Computed values

LaAu2InO4 (P-3m1) by DFT-r2SCAN → computed band gap 0.7 eV
MgBr2 (magnesium bromide) (R-3m) by r2SCAN+D3(BJ) → lowest optical phonon at the zone centre (negative if imaginary) 95.45 cm⁻¹
ordered Hf0.5Ti0.5Se2 (Pmn21) by PET-OMat-S (machine-learned potential) → volume 26 Å³/atom
NbIrCo2 (P4/mmm), +1.6% biaxial strain in the (110) plane, other dimensions held by r2SCAN+rVV10 → computed band gap 0.0 eV
TiGeO4 (I-4m2), +2.4% biaxial strain in the (001) plane by DFT-PBEsol (remark: doubtful) → lattice thermal conductivity across the c axis at 300 K 17.88 W/(m K), mean lattice thermal conductivity at 300 K with a single isotope of each element 16.96 W/(m K)
NiCuTe (P4/nmm) by DFT (LDA) (remark: doubtful: it includes the strain energy of another functional's geometry) → formation energy 0.0 eV/atom
RbSrRhF6 (P312) by DFT-PBEsol → bulk modulus 53 GPa
Ba2SiO4 (I4/mmm) by DFT-r2SCAN → density 6.228 g/cm³, mean distance to the nearest neighbour 2.070 Å, lattice constant a 3.882 Å, lattice constant c 12.98 Å, mean distance from the Ba site to its 9 nearest neighbours 2.738 Å; vs experimental value: Ba2SiO4 (Pnma): density 5.4 g/cm³
SnSe2 (R-3m) by HSE06+D3(BJ) (remark: without LO-TO splitting) → highest zone-center phonon frequency 262 cm-1
NaLi2BN2 (I4/mmm) by DFT-PBEsol → formation energy -0.8 eV/atom
HfMo4 (R-3m) by DFT-HSE06 → density of states within about 0.2 eV of the Fermi level 0.368 states/eV per atom, shear modulus (Hill average) 98.84 GPa, Young's modulus (Hill average) 260.3 GPa, elastic constant C11 360.0 GPa, elastic constant C12 168.5 GPa, elastic constant C13 189.2 GPa
MgCu2SiS4 (Pmn21), -3.6% biaxial strain in the (010) plane, other dimensions held by DFT-PBEsol → energy relative to the unstrained cell 30.62 meV/atom, mean in-plane stress, positive in tension -7.923 GPa
V6Al2C (Immm) by PET-OMat-S (machine-learned potential) (remark: doubtful) → bulk modulus 182 GPa
Ba4Pt (P2/m) by DFT-HSE06 → lowest optical phonon at the zone centre (negative if imaginary) 20.47 cm⁻¹
ferroelectric LiNbO3 (R3c) by DFT-PBEsol → formation energy -2.6 eV/atom; vs experimental value: formation enthalpy -1365.2 kJ/mol (hexagonal, 298 K)
Sn3Cu2In (P-6m2), on the lattice of Ag3Cu2In by DFT-r2SCAN → mean distance to the nearest neighbour 2.655 Å, mean distance from the Sn site to its 12 nearest neighbours 2.953 Å
InAl4GaN6 (Cm) by optB88-vdW → hole mass (harmonic mean over directions) 0.682 m_e
Al8Si (I4/mmm) by PBEsol+D3(BJ) → density of states within about 0.2 eV of the Fermi level 0.406 states/eV per atom
MgScIrCu (F-43m) by DFT-r2SCAN → formation energy -0.5 eV/atom
4H hexagonal silver, -1.2% uniaxial strain along [11-20] by DFT-HSE06 (remark: doubtful) → energy relative to the unstrained cell 0.299 meV/atom
B20 nickel monosilicide (P213), -3% biaxial strain in the (001) plane by DFT-PBEsol (remark: without LO-TO splitting) → highest zone-center phonon frequency 401 cm-1; vs experimental value: NiSi (Pnma): highest zone-centre phonon 398 cm⁻¹ (film, Raman scattering at room temperature)
Mg4GeSe5 (I4/m), +0.5% biaxial strain in the (001) plane by DFT-HSE06 → computed band gap 1.6 eV
Fr4Na4Te3Se (I4mm), +3% uniaxial strain along [110], other dimensions held by DFT-r2SCAN → computed band gap 2.1 eV
Al2NP (P3m1), at 7.5 GPa by vdW-DF2 → volume 15 Å³/atom